MgTiO3 (Cm)
functional: MACE-MPA-0 (machine-learned potential)
remark: without LO-TO splitting
maximum zone-center phonon frequency (no LO-TO splitting): 780 cm^-1
experiment: MgTiO3 (R-3): highest zone-centre phonon = 714 cm⁻¹ (powder, 293 K, Raman spectroscopy)

NbW (No. 65), +1.5% uniaxial strain parallel to [010]
functional: PET-OMat-S (machine-learned potential)
remark: without LO-TO splitting
maximum zone-center phonon frequency (no LO-TO splitting): 217 cm^-1

TaNbCN (No. 25)
functional: MACE-MPA-0 (machine-learned potential)
remark: without LO-TO splitting
maximum zone-center phonon frequency (no LO-TO splitting): 538 cm^-1

chalcopyrite AgGaS<sub>2</sub> (No. 122), (001) plane strained biaxially by +2%
functional: PET-OMat-S (machine-learned potential)
remark: without LO-TO splitting
maximum zone-center phonon frequency (no LO-TO splitting): 332 cm^-1
experiment: unstrained AgGaS2 (I-42d): highest zone-centre phonon = 368.3 cm⁻¹ (E(TO) mode)

YGaAlN<sub>3</sub> (No. 44)
functional: PET-MAD-S 1.6 (machine-learned potential)
remark: without LO-TO splitting
maximum zone-center phonon frequency (no LO-TO splitting): 657 cm^-1

Cs<sub>2</sub>MnFeS<sub>4</sub> (No. 44)
functional: PET-OMat-S (machine-learned potential)
remark: not the ground state; without LO-TO splitting
maximum zone-center phonon frequency (no LO-TO splitting): 408 cm^-1

Ba3ZnP2S (P4/mmm), at 0.5 GPa
functional: PBE+D3(BJ)
remark: without LO-TO splitting
maximum zone-center phonon frequency (no LO-TO splitting): 410 cm^-1

Zn<sub>2</sub>Hg<sub>2</sub>SeTe<sub>3</sub> (No. 8)
functional: Stillinger-Weber (force field)
remark: without LO-TO splitting
maximum zone-center phonon frequency (no LO-TO splitting): 292 cm^-1

Ge<sub>2</sub>SSe, two-dimensional crystal, in-plane ε<sub>xx</sub> = ε<sub>yy</sub> = +1%
functional: PBE
remark: doubtful: it relaxed to a cell whose proportions differ from the given one's by over 8%; without LO-TO splitting
maximum zone-center phonon frequency (no LO-TO splitting): 301 cm^-1

HfPt3S8 (C2/m)
functional: PBE+D3(BJ)
remark: without LO-TO splitting
maximum zone-center phonon frequency (no LO-TO splitting): 341 cm^-1

Pb2SSe (P4/mmm)
functional: SevenNet-0 (machine-learned potential)
remark: without LO-TO splitting
maximum zone-center phonon frequency (no LO-TO splitting): 69 cm^-1

GeSb<sub>2</sub>Se<sub>2</sub>Te<sub>2</sub> (No. 44)
functional: PET-OMAD-S (machine-learned potential)
remark: without LO-TO splitting
maximum zone-center phonon frequency (no LO-TO splitting): 193 cm^-1